Simulation summary

simple cubic germanium, V(Ge)^0, 32-atom cell, from the pure elements; GFN1-xTB (tight binding); formation energy -0.07 eV; vs observed: Ge (Fd-3m): vacancy formation energy 2 eV (quenching)
rhombohedral bismuth iron oxide (space group R3c); PW91; largest spin moment on one atom 3.813 μB; vs observed: ordered moment 4.11 μB (rhombohedrally distorted perovskite, single crystal, for Fe)
ordered Mg0.25Cd0.25Zn0.5S (space group Amm2), V(S)^0 (next to 2 Mg and 2 Zn), 32-atom cell, from the pure elements; optB88-vdW (remark: doubtful: it includes the strain energy of another functional's geometry); formation energy 4.44 eV
AlB2-type yttrium diboride, C(B), 1 in 16; DFT-PBE; density of states within about 0.4 eV of the Fermi level 0.311 states/eV per atom
SnGeSi2O8 (space group Pm), Al substituting for Si (site 1 of 2), 25% Al; SCAN (remark: doubtful); net spin moment of the cell 0.147 μB; largest spin moment on one atom 0.036 μB
ordered Hf0.5Zr0.5O2 (space group Pc), (010) surface plane, 5.2 Å film; DFT (LDA) (remark: doubtful: the cells may differ in a second way, such as a distortion that only some of them made, so their differences needn't come from the stated change); calculated smallest direct gap 3.800 eV
Hf3S4Se2 (space group P-3m1), As(S) (site 1 of 2), 25% As; PBE+D3(BJ) (remark: doubtful); net spin moment of the cell 0.103 μB; largest spin moment on one atom 0.026 μB
ordered MgAl0.5In0.5PO5 (space group P21); DFT-PBEsol (remark: doubtful); hole mass (harmonic mean over directions) 4.956 m_e
B2 MgAu, Au(Mg)^0, 32-atom cell; DFT-PBEsol; mean outward shift of the defect site's first shell of neighbours 0.059 Å; largest shift of a host atom 0.059 Å
MnNiO2 (space group P4/mmm); DFT-PBE (remark: not the ground state); lattice constant a 3.079 Å; lattice constant c 4.220 Å; density 6.047 g/cm³; mean distance to the nearest neighbour 2.110 Å; shortest distance between two atoms 2.110 Å
Pb6S5Se (space group P-3m1); hybrid DFT (HSE06); calculated band gap 0.73 eV
Sr2HfRuO6 (space group I4/m), (100) surface plane, 8.4 Å film; DFT-PBEsol; surface energy 1.37 J/m2